Computed values

Experimentally, unstrained BN (F-43m) has an electronic permittivity of 4.5. Experimentally, unstrained BN (hexagonal layered (hBN), P63/mmc) has a size of the birefringence of 0.9 (single crystal, at 250 nm, optically negative, imaging spectroscopic ellipsometry). Experimentally, unstrained BN (zincblende, F-43m) has a refractive index of 2.1. We ran r2SCAN on BN (space group F-43m) (-1% uniaxial strain along [001]) and found that its frequency of the lowest Γ-point optical mode (negative values denote imaginary frequencies) is 1049 1/cm, its average electronic part of the relative permittivity is 4.448, its direction-averaged n(0) is 2.109 and its birefringence (ne − no) is -0.012. We ran r2SCAN on orthorhombic Ba3CaTe4 (space group No. 65) (under biaxial strain of -2% in the (001) plane) and found that its frequency of the lowest Γ-point optical mode (negative values denote imaginary frequencies) is 40.81 1/cm, its average electronic part of the relative permittivity is 5.588 and its direction-averaged n(0) is 2.364. We ran PBEsol on monoclinic LiBaBO3 (space group No. 12) and found that its frequency of the lowest Γ-point optical mode (negative values denote imaginary frequencies) is -146.2 1/cm, its average electronic part of the relative permittivity is 3.369 and its direction-averaged n(0) is 1.836. We ran rVV10 on monoclinic NiC2N2SeS (space group No. 8) (under uniaxial strain of +1.5% in the [010] direction) and found that its frequency of the lowest Γ-point optical mode (negative values denote imaginary frequencies) is 102.9 1/cm. We ran PET-OMAD-S (machine-learned potential) on orthorhombic Sc4Zn3AgSn4 (space group No. 44) and found that its frequency of the lowest Γ-point optical mode (negative values denote imaginary frequencies) is -65.57 1/cm. We ran PBEsol on hexagonal Cu6InGa (space group No. 187) and found that its frequency of the lowest Γ-point optical mode (negative values denote imaginary frequencies) is 92.86 1/cm, its ρph(300 K) in the ab plane is 6.202 μΩ cm, its c-axis ρe-ph at 300 K is 4.470 μΩ cm, its electron-phonon coupling constant λ is 0.303 and its electronic MFP λe (T = 300 K) is 15.39 nm. When trigonal TlCu3O2 (space group No. 164) is calculated with PBEsol (remark: doubtful: it relaxed to a cell whose proportions differ from the given one's by over 8%), the frequency of the lowest Γ-point optical mode (negative values denote imaginary frequencies) is 41.76 1/cm. When BaCdCO3F2 (space group P63/m) is calculated with r2SCAN+D4, the frequency of the lowest Γ-point optical mode (negative values denote imaginary frequencies) is 65.55 1/cm, the average electronic part of the relative permittivity is 2.874, the direction-averaged n(0) is 1.695 and the birefringence (ne − no) is -0.109. When trigonal Mg2Ga2S5 (space group No. 164) is calculated with BEEF-vdW, the frequency of the lowest Γ-point optical mode (negative values denote imaginary frequencies) is 39.93 1/cm. We ran PET-MAD-S 1.6 (machine-learned potential) on tetragonal Ta4AlSi (space group No. 97) and found that its frequency of the lowest Γ-point optical mode (negative values denote imaginary frequencies) is 95.65 1/cm. When rhombohedral LuTl2InCl6 (space group No. 146) (in the unit cell of ScTl2InCl6) is calculated with PBEsol, the frequency of the lowest Γ-point optical mode (negative values denote imaginary frequencies) is 31.56 1/cm, the average electronic part of the relative permittivity is 3.915, the direction-averaged n(0) is 1.979 and the birefringence (ne − no) is -0.054. When trigonal Na2ThAs2 (space group No. 164) ((11-20) biaxial strain, ε∥ = +2.4%, ε⊥ = 0) is calculated with r2SCAN, the frequency of the lowest Γ-point optical mode (negative values denote imaginary frequencies) is 92.62 1/cm.